First-principles data

In experiments on Tm (P63/mmc), the bulk modulus is 44.5 GPa (hexagonal). r²SCAN0 predicts that hcp Tm (space group P6₃/mmc, hexagonal) has a bulk modulus of 49 GPa.
Experimentally, ZrSiO4 (I41/amd) has a bulk modulus of 227.98 GPa (zircon, single crystal, 298 K, adiabatic, Hill average from single-crystal elastic constants, ultrasonic pulse). optB86b-vdW gives zircon-type ZrSiO₄ a bulk modulus of 217 GPa.
In the lab, Gd (P63/mmc) shows a bulk modulus of 38 GPa (ultrasonic wave). vdW-DF-cx predicts that hcp Gd has a bulk modulus of 38 GPa.
As measured, ErVO4 (I41/amd) has a bulk modulus of 134 GPa (single crystal, single-crystal XRD in helium). PBE0 gives zircon ErVO₄ a bulk modulus of 146 GPa.
Experiment gives Fe2As (P4/nmm) a bulk modulus of 168.6 GPa (high-pressure synchrotron X-ray diffraction). PBE+D3 predicts that Fe₂As (space group P4/nmm, tetragonal) has a bulk modulus of 164 GPa.
In experiments on PbCrO4 (P21/c), the bulk modulus is 57 GPa (powder, 295 K, X-ray diffraction in a diamond cell). rev-vdW-DF2 predicts that PbCrO4 (space group P21/c) has a bulk modulus of 49 GPa.
Experimentally, CaAl2 (Fd-3m) has a bulk modulus of 47 GPa. PET-MAD, Reuss's bound at 300 K, on a structure that the potential relaxed and DFT didn't predicts that C15 CaAl₂ has a bulk modulus of 53 GPa.
Measurements on MgCO3 (R-3c) find a bulk modulus of 111 GPa (magnesite, single crystal, K0' = 4, high-pressure X-ray diffraction). HSE06, Reuss's bound, as under hydrostatic pressure predicts that magnesite (MgCO₃) (space group R3̄c, rhombohedral) has a bulk modulus of 109 GPa.
In the lab, Al (Fm-3m) shows a bulk modulus of 70 GPa. PBE gives Al (space group Fm-3m) a bulk modulus of 78 GPa.
As measured, PbHfO3 (Pbam) has a bulk modulus of 142 GPa (orthorhombic perovskite). r²SCAN, Reuss's bound at 300 K gives PbHfO₃ (space group Pbam, orthorhombic) a bulk modulus of 128 GPa.
As measured, ZnGa2O4 (Fd-3m) has a bulk modulus of 233 GPa (spinel). LDA predicts that spinel ZnGa₂O₄ has a bulk modulus of 205 GPa.
revPBE+D3 predicts that L12 FeNi₃ (space group Pm3̄m, cubic) has a bulk modulus of 217 GPa.